First-principles data

1. BeZn2Se2Te [P3m1]: HSE06 hybrid DFT formation energy per atom -0.76 eV per atom
2. SnSeS4 [P2/m]: optB88-vdW formation energy per atom -0.16 eV per atom
3. SrPdBi₂O₆ (strontium palladium bismuth oxide) [R3]: BEEF-vdW formation energy per atom -1.32 eV per atom
4. AlSiTe [R-3m]: r2SCAN+rVV10 formation energy per atom -0.29 eV per atom
5. PtAs₂ (platinum arsenide) [Pa-3]: r2SCAN meta-GGA formation energy per atom -0.61 eV per atom [measured: formation enthalpy = -175.7 kJ/mol, or -0.6071 eV/atom (powder, 298 K, torsion effusion decomposition pressures)]
6. Cu2ZnIn2Se4S [Cm]: HSE06 hybrid DFT formation energy per atom -0.65 eV per atom
7. Li₆PO₅Br [F-43m]: SevenNet-0+D3(BJ) (machine-learned potential) formation energy per atom -2.28 eV per atom
8. BaSbAsO₆ [P312]: DFT (PBEsol) formation energy per atom -1.88 eV per atom